Computed values

perovskite ZnGeO3 in Pnma by r2SCAN+rVV10 → volume per atom 9.2 Å3/atom
nickel cobalt vanadium oxide (NiCoV4O12) in P1 by r2SCAN+U → shear modulus μ 58 GPa, Young's modulus of elasticity 147 GPa
lithium calcium chloride (LiCaCl3) in Cmc2_1 by HSE06+D3 → total magnetic moment per atom 0.00 μ_B/atom
calcium lanthanum telluride (Ca4LaTe5) in I4/mmm by r2SCAN+rVV10 → mass per unit volume 4.81 g/cc, energy relative to the most stable decomposition products 18 meV per atom, energy of cohesion 4.45 eV atom⁻¹, electronic density of states at the Fermi level N(E_F) 0.19 per eV per atom
intermetallic Y3RuCu2 in P-3m1, spin-orbit: if heavy by phonons alone in r2SCAN, at 300 K → phonon contribution to the electrical resistivity at room temperature at the r2SCAN level, with any spin-orbit coupling (SOC) correction included 18.18 uOhm cm, electron mean free path λ at room temperature (r2SCAN, with any SOC correction) 6.4 nm
barium lead telluride (BaPb3Te4) in Cmmm by r2SCAN+rVV10 → m*_e along the lightest axis 0.13 m₀, m*_e along the heaviest axis 0.57 m₀, vertical energy gap from the conduction band edge to the next band up 0.14 eV, minimum energy separation to the next conduction band for states near the CBM 0.06 eV, magnitude of the exchange splitting of the conduction band edge 0.00 eV, m_h* along the lightest direction 0.45 m₀
MgTe2O5 in Pbcn by r2SCANh → formation energy from the elements -1.59 eV atom⁻¹
lanthanum copper silicide (La2CuSi) in Amm2 by r²SCAN → bulk modulus K 52 GPa
zirconium lead carbide (Zr4PbC3) in R-3m by r2SCAN, from the Fermi surface → average Drude plasma frequency 4.09 eV
calcium mercury oxide (CaHgO2) in R-3m, (01-12) surface plane by r2SCAN+rVV10 → surface energy per unit area 0.61 J/m2
Mg6Cu16Si7 in Fm-3m by PBEsol → bulk modulus K 123 GPa
cadmium zinc sulfide (CdZn3S4) in I-42m, temperature: 900, bands: hse06, carriers: holes, doping: 19 by perturbation theory (r2SCAN) → electronic dielectric constant supplied to AMSET 5.5
Y5Zr3N8 in R-3m by r²SCAN → ρ_ph(300 K) along the best-conducting direction (r2SCAN) 14.77 uOhm cm
SrLaZn10 in Pmmm by r²SCAN → spectral bandwidth of optical hyperbolicity 0.00 eV, CIE 1976 a,b chroma 3, CIE 1976 lightness (L*) 83.8, red–green coordinate a* -3, color coordinate b* -1, lowest of the three principal plasma energies 3.94 eV
MgCdSeS in P3m1 by r²SCAN → shear modulus μ 17 GPa, Young's modulus of elasticity 47 GPa
CuGa2AsTe2 in I-4m2 by HSE06 with spin-orbit coupling where it matters, at 300 K → conduction-band DOS effective mass from HSE06 0.08 m₀
hafnium gallium germanide (Hf4GaGe) in I422 by Ziman's formula (on r2SCAN's electron-phonon coupling, with PBEsol's spin-orbit correction) → (1/ρ)(dρ/dT) of the phonon-limited resistivity at room temperature in r2SCAN with any SOC correction 0.354 % per K
mercury cadmium telluride (HgCd2Te3) in Cc by r²SCAN → r2SCAN high-frequency relative permittivity 9.34
ZrNbO4F in Pmma by HSE06 → volume per atom 13.0 Å3/atom
Na5InS4 in P21/m by strained cells' stresses (r2SCAN+rVV10) → longitudinal modulus used as AMSET input 46 GPa
wurtzite LaN by HSE06 → calculated minimum direct band gap 2.34 eV
magnesium gallium tin nitride (MgGa2SnN4) in I-42m by r²SCAN → largest eigenvalue of κ_lat (r2SCAN, phonon BTE, T = 300 K) 67.98 W m⁻¹ K⁻¹, r2SCAN isotope effect P = (κ_pure − κ_nat)/κ_nat on the lattice thermal conductivity at room temperature 10.8 %
orthorhombic GeS in Pnma by evGW0 from r2SCAN → lowest direct quasiparticle bandgap at the evGW₀ level 1.89 eV; vs observed: smallest direct gap = 1.7 eV (single crystal, 20 K, photoreflectance)
strontium bismuth oxide (SrBi2O6) in P-31m by QSGW → calculated energy gap 4.33 eV; vs observed: optical gap = 1.93 eV (diffuse reflectance)
strontium palladium arsenide (SrPd4As2) in Cmmm by anisotropic Eliashberg theory in r2SCAN → T_c (anisotropic Eliashberg, r2SCAN) 2.9 K
Ba5Ga6O14 in Cmc21 by r²SCAN → r2SCAN high-frequency relative permittivity 3.44
Cu2PSe3 in Imm2 by r²SCAN → mass per unit volume 5.32 g/cc, energy relative to the most stable decomposition products 46 meV per atom, energy of cohesion 3.28 eV atom⁻¹, electronic density of states at the Fermi level N(E_F) 0.26 per eV per atom
hafnium copper silicide (Hf4CuSi4) in C2/m, (114) surface plane by r²SCAN → work function φ 4.34 eV
molybdenum iron boride (MoFe2B4) in Immm by r²SCAN → formation energy from the elements -0.32 eV atom⁻¹
AgSbS in Pnma, (100) surface by r²SCAN → ionization potential 4.84 eV
intermetallic HfTi4Bi4 in I4/m, spin-unpolarized by r²SCAN → calculated energy gap 0.00 eV
V6PdGa in Pm-3, no spin by r²SCAN → mass per unit volume 7.39 g/cc, energy of cohesion 4.56 eV atom⁻¹, electronic density of states at the Fermi level N(E_F) 1.611 per eV per atom